* gallium titanium oxide GaTi₃O₆ (space group Pmn2₁, no. 31): r2SCAN+U (remark: the magnetic order is undecided) magnetic moment 0.01 μB per atom
* barium vanadium oxide BaVO₃ (space group P6₃/mmc, no. 194): DFT (r2SCAN) bulk modulus 113 GPa
* Mg₅SiP₂ (space group C2/m, no. 12): r2SCAN+rVV10 volume 21.5 Å³ per atom
* intermetallic Ta₉Ir₂Cu (space group P3̄c1, no. 165), (123̄2) surface plane: DFT (r2SCAN) work function 4.08 eV
* CoScVS4 (space group I-42d): r2SCAN+rVV10 magnetic moment 0.14 μB per atom
* Cu3HgMnSbO6 (space group P1): r2SCAN+U shear modulus 28 GPa, Young's modulus 75 GPa
* magnesium tin antimonide MgSn₂Sb₂ (space group C2, no. 5): r2SCAN+rVV10 volume 34.4 Å³ per atom
* intermetallic Ta₃Ni₂Ga (space group C2/m, no. 12): DFT (r2SCAN) energy above competing phases 0 meV/atom, states at Fermi level 0.69 per eV per atom
* W₂Si₂O₇ (space group C2/m, no. 12): r2SCAN+U bulk modulus 183 GPa
* Al₃SiBC₄ (space group R3m, no. 160): DFT (r2SCAN) density 2.80 g/cm³, energy above competing phases 89 meV/atom, cohesive energy 5.94 eV/atom
* AuMoN (space group P3m1): DFT (r2SCAN) formation energy -0.32 eV per atom
* rutile-type zirconium(IV) oxide: r2SCAN+rVV10 formation energy -3.73 eV per atom; vs measured: ZrO2 (phase not stated): formation enthalpy = -1101.3 kJ/mol, or -3.8047 eV/atom (298 K)
* YRhZnSi (space group Pmmm): DFT (r2SCAN) volume 17.8 Å³ per atom
* ordered In₀.₂₅Ga₀.₇₅Sb (space group I4̄3m, no. 217): r2SCAN+rVV10 volume 29.9 Å³ per atom
* nickel indium tin oxide NiIn₂SnO₆ (space group P2₁/c, no. 14): r2SCAN+U volume 11.4 Å³ per atom
* intermetallic NbRh₃ (space group Pm3̄m, no. 221): DFT (r2SCAN) formation energy -0.57 eV per atom
* C40 VSi2 (space group P6222), (11-21) surface: DFT (r2SCAN) surface energy 2.05 J/m²
* barium copper tantalum telluride Ba₂CuTaTe₅ (space group Pm, no. 6): DFT (r2SCAN) density 5.58 g/cm³, energy above competing phases 111 meV/atom, cohesive energy 4.06 eV/atom, states at Fermi level 0.18 per eV per atom
* NiTeSe₅ (space group P2₁/m, no. 11): r2SCAN+rVV10 magnetic moment 0.00 μB per atom
* strontium tetraborate (SrB₄O₇) (space group Pnma, no. 62): G0W0 with the Bethe-Salpeter equation (from r2SCAN) (remark: estimated for the indirect exciton, with the direct one at 9.59 eV) calculated optical gap by G0W0 and the Bethe-Salpeter equation 9.37 eV; vs measured: SrB4O7 (orthorhombic Pmn21): optical gap = 10.33 eV (optical absorption edge)
* BaLa2SnTe2 (space group P-3m1), pH: 7: a Pourbaix diagram (r2SCAN, with tabulated energies of ions and oxides) driving force to decompose in water at pH 7 and 1.23 V 5.10 eV per atom, share of its atoms other than O and H that dissolve or leave as gas at pH 7 and 1.23 V 33 %, volume of the solids with oxygen that it turns into at pH 7 and 1.23 V, over its own 0.8
* chalcopyrite lithium indium disulfide: r2SCAN+rVV10 relative energy of the α-NaFeO2-type form 11 meV per atom
* intermetallic Fe₂Co₂Rh (space group R3̄m, no. 166): DFT (r2SCAN) formation energy -0.13 eV per atom
* lanthanum molybdenum oxide La₃MoO₆ (space group R3̄, no. 148): r2SCAN+U calculated band gap 2.95 eV